DFT results

Vanadium on the Ti site (next to 4 Mo, 6 Si and 2 Ti) in ordered TiW0.5Mo0.5Si2 (Pmm2, #25) (1 out of 8) was studied in DFT (PBEsol), where its a equals 3.032 Å, its lattice parameter b equals 7.970 Å, its unit cell dimension c equals 4.711 Å, its average nearest-neighbor distance at the 12-coordinate dopant site equals 2.713 Å and its relative variation of the volume per atom equals -0.639 %.

Within DFT-LDA, wurtzite GaP (P63mc, #186) is found to have an a of 3.801 Å, a unit cell dimension c of 6.271 Å, a ρ_calc of 4.262 g/cm³, an average nearest-neighbour interatomic distance of 2.333 Å and a smallest interatomic separation of 2.333 Å. Measurements on GaP (F-43m) find a density of 4.125 g/cm³ (polycrystal, bulk density). Measurements on GaP (P63mc) find a = 3.842, c = 6.335 Å (nanostructure, synchrotron X-ray diffraction).

Within DFT (PBEsol), a S_As center (site 2 of 4) in Ge3As4 (P31c, #159) (1 out of 16) is found to have an a of 10.26 Å, a unit cell dimension c of 7.404 Å, an average nearest-neighbor distance at the 3-coordinate dopant site of 2.414 Å and a relative variation of the volume per atom of -0.791 %.

Within r2SCAN meta-GGA, ordered Hf0.5Ti0.5O2 (Pmmm, #47) is found to have an a of 3.098 Å, a lattice parameter b of 6.649 Å, a unit cell dimension c of 6.685 Å, a ρ_calc of 7.002 g/cm³, an average nearest-neighbour interatomic distance of 2.001 Å and an average distance from Ti to its 6 nearest neighbors of 2.003 Å. Measurements on Hf0.5Ti0.5O2 (Pbcn) find a density of 7.21 g/cm³.

B substituting for Si (site 4 of 6) in GeSi11 (P-4m2) (4.55% B) was studied in DFT (PBE), where its a equals 3.833 Å, its unit cell dimension c equals 16.24 Å, its average nearest-neighbor distance at the 4-coordinate dopant site equals 2.082 Å and its relative variation of the volume per atom equals -3.768 %.

ordered InP0.25As0.25Sb0.5 (R3m, #160) was studied in r2SCAN meta-GGA, where its a equals 4.442 Å and its unit cell dimension c equals 43.66 Å.

Within DFT (PBEsol), an In_Hg center in ordered Hg0.5Mg0.5Se0.5Te0.5 (R3m, #160) (25% In substitution) is found to have an a of 4.437 Å, a unit cell dimension c of 21.81 Å, an average nearest-neighbor distance at the 4-coordinate dopant site of 2.798 Å and a relative variation of the volume per atom of 1.697 %.

Within DFT (PBE), Ni substituting for Ir in IrCu6Al (P4/mmm) (1 in 4) is found to have an a of 3.721 Å, a unit cell dimension c of 7.197 Å, an average nearest-neighbor distance at the 12-coordinate dopant site of 2.581 Å and a relative variation of the volume per atom of -0.858 %.